Simulation summary

## Gd(OH)2Cl [P21/m]
an estimate of Ce³⁺'s light (PBEsol ΔSCF and a learned potential's force constants) results
Ce(III) luminescence Stokes shift (est.): 0.68 eV
estimated spectral width of each of the two luminescence bands of trivalent cerium at 300 K: 330 meV

## α-SrAl<sub>2</sub>O<sub>4</sub>
an estimate of Ce³⁺'s light (r2SCAN+U ΔSCF and a learned potential's force constants) results
Ce(III) luminescence Stokes shift (est.): 0.35 eV
estimated spectral width of each of the two luminescence bands of trivalent cerium at 300 K: 240 meV

## cubic Ca<sub>6</sub>SnO<sub>8</sub> [Fm-3m, no. 225]
an estimate of Ce³⁺'s light (r2SCAN+U ΔSCF and a learned potential's force constants) results
Ce(III) luminescence Stokes shift (est.): 0.24 eV
estimated spectral width of each of the two luminescence bands of trivalent cerium at 300 K: 206 meV

## scheelite-type LiLuF<sub>4</sub>
an estimate of Ce³⁺'s light (PBEsol ΔSCF and a learned potential's force constants) results
Ce(III) luminescence Stokes shift (est.): 0.11 eV
estimated spectral width of each of the two luminescence bands of trivalent cerium at 300 K: 134 meV

## monoclinic TlLaP<sub>2</sub>S<sub>6</sub> [P2<sub>1</sub>/c, no. 14]
an estimate of Ce³⁺'s light (r2SCAN+U ΔSCF and a learned potential's force constants) results
Ce(III) luminescence Stokes shift (est.): 0.20 eV
estimated spectral width of each of the two luminescence bands of trivalent cerium at 300 K: 176 meV

## orthorhombic Ba<sub>2</sub>SiO<sub>4</sub>
an estimate of Ce³⁺'s light (PBEsol ΔSCF and a learned potential's force constants) results
Ce(III) luminescence Stokes shift (est.): 0.45 eV
estimated spectral width of each of the two luminescence bands of trivalent cerium at 300 K: 266 meV

## orthorhombic Ba<sub>2</sub>TeBr<sub>2</sub> [Pnma, no. 62]
an estimate of Ce³⁺'s light (r2SCAN+U ΔSCF and a learned potential's force constants) results
Ce(III) luminescence Stokes shift (est.): 0.09 eV
estimated spectral width of each of the two luminescence bands of trivalent cerium at 300 K: 114 meV

## cubic YSc<sub>3</sub>O<sub>6</sub> [Ia-3, no. 206]
an estimate of Ce³⁺'s light (PBEsol ΔSCF and a learned potential's force constants) results
Ce(III) luminescence Stokes shift (est.): 0.33 eV
estimated spectral width of each of the two luminescence bands of trivalent cerium at 300 K: 256 meV